Computed values

| crystal | space group | case | functional | remark | result | measured |
|---|---|---|---|---|---|---|
| Bi2FeAlO6 | C2/m | - | DFT (LDA) | - | D(E) averaged from about 0.2 eV below to about 0.2 eV above E_F 0.290 states/eV per atom; DOS spin polarization near E_F -59.89 % | - |
| Ba3B2As4 | P2_12_12_1 | under biaxial strain of +1% in the (010) plane | DFT-PBEsol | - | hole eff. mass (directional harmonic avg.) 2.380 mₑ; energy difference ΔE with respect to the unstrained lattice 0.874 meV per atom; average in-plane normal stress (+ tensile, − compressive) 0.457 GPa | - |
| V2F | Fmmm | in the unit cell of Ta2F | RPBE | - | D(E) averaged from about 0.2 eV below to about 0.2 eV above E_F 1.139 states/eV per atom; mean Fermi speed 2.381 10⁵ m/s | - |
| beta-copper(I) bromide | P6_3mc | - | PBE+D3(BJ) | - | mean atomic volume 22.6 Å³ per atom | volume 23.77 Å³/atom (diffraction) |
| rock-salt KCl | Fm-3m | - | SevenNet-0 (machine-learned potential) | - | G_H 6.63 GPa; E_Hill 17.05 GPa; elastic tensor component C11 32.33 GPa; elastic tensor component C12 3.66 GPa; elastic tensor component C44 3.73 GPa; Poisson's ratio (Hill) 0.285 | shear modulus 9.5 GPa (rock salt, 295 K, Hill average from single-crystal elastic constants, ultrasonic pulse), Young's modulus 24 GPa (single crystal, 298 K, forged), C11 40.5 GPa (sylvite, single crystal, 298 K), C12 6.98 GPa (B1, single crystal, 298 K, adiabatic), C44 6.31 GPa (NaCl type, single crystal, 298 K, adiabatic), Poisson's ratio 0.274 (300 K, isotropic average from elastic constants) |
| LiSrN | P4_2/mmc | - | PET-MAD-S 1.6 (machine-learned potential) | - | elastic tensor component C44 26.45 GPa; Poisson's ratio (Hill) 0.264; polycrystalline longitudinal elastic wave velocity v_l 5.386 km s⁻¹; polycrystalline shear wave velocity 3.049 km s⁻¹; θ_D from elastic constants 385.0 K | - |
| Ti3N2O3 | Cmc2_1 | under biaxial strain of +2.4% in the (001) plane | DFT-PBE | - | electron band mass 1.71 mₑ | - |
| Ca2Zn2S3Se | P3m1 | - | DFT-PBE | - | enthalpy of formation -1.25 eV atom⁻¹ | - |
| RbVF6 | P4_2/mcm | - | PBE+U | - | a 5.362 Å; c-axis lattice parameter 10.23 Å | - |
| GeSiO4 | C2 | at 4 GPa | r2SCAN+rVV10 | doubtful | hole eff. mass (directional harmonic avg.) 3.394 mₑ | - |
| bismuth chromite | R32 | uniaxial strain ∥ [0001]: -3% | DFT-PBEsol | - | min. optical phonon freq. at Γ (imag. as negative) 80.29 cm-1 | - |
| C15 ZrMo2 | Fd-3m | -0.8% biaxial strain in the (001) plane | PET-OMat-S (machine-learned potential) | - | min. optical phonon freq. at Γ (imag. as negative) 164.1 cm-1 | - |
| HfSi2O6 | C222 | at 3 GPa | RPBE | - | mean atomic volume 16.9 Å³ per atom | - |
| Hf2SnO6 | P-3m1 | at 7.5 GPa | DFT-PBEsol | without LO-TO splitting | highest optical phonon frequency at Γ 616 cm-1 | - |
| CsLuC2O6 | C2/c | at 5 GPa | DFT-PBEsol | without LO-TO splitting | highest optical phonon frequency at Γ 1542 cm-1 | - |
| NbMo3S8 | Pmm2 | +3% shear, axes [100] and [001] | MS2 | - | D(E) averaged from about 0.4 eV below to about 0.4 eV above E_F 0.227 states/eV per atom | - |
| InGa3Te4 | P3m1 | - | DFT (LDA) | - | calculated smallest direct gap 0.293 eV | - |
| YLuSi2O7 | C2 | +1.5% uniaxial strain along [010] | DFT-PBEsol | - | a 6.763 Å; b-axis lattice constant 8.984 Å; c-axis lattice parameter 4.700 Å; mass per unit volume 5.142 g/cm3; ⟨d_NN⟩ 1.742 Å; shortest bond length from Y to its first coordination sphere 2.229 Å | - |
| PbBi5 | P-62m | - | MACE-MPA-0 (machine-learned potential) | - | mean atomic volume 31.8 Å³ per atom | - |
| NiAs-type chromium antimonide | P6_3/mmc | non-spin-polarized | DFT-PBEsol | - | a 4.137 Å; c-axis lattice parameter 4.849 Å; mass per unit volume 8.029 g/cm3; ⟨d_NN⟩ 2.551 Å | CrSb (NiAs type, P63/mmc): a = 4.11, c = 5.47 Å (composition may deviate from nominal); CrSb (hexagonal, P63/mmc): density 7.08 g/cm³ |
| PbSi5C3Ge3 | P3m1 | - | SCAN | - | calculated bandgap 0.00 eV | - |
| Sn3GeO8 | I-42m | -2.4% biaxial strain in the (001) plane | PET-MAD-S 1.6 (machine-learned potential) | - | energy difference ΔE with respect to the unstrained lattice 18.33 meV per atom; average in-plane normal stress (+ tensile, − compressive) -11.34 GPa | - |
| Al6P5As | P3m1 | - | DFT-HSE06 | - | calculated smallest direct gap 2.730 eV | - |
| Al2AsSb | P-4m2 | - | PET-OMat-S (machine-learned potential) | - | B_0 57 GPa | - |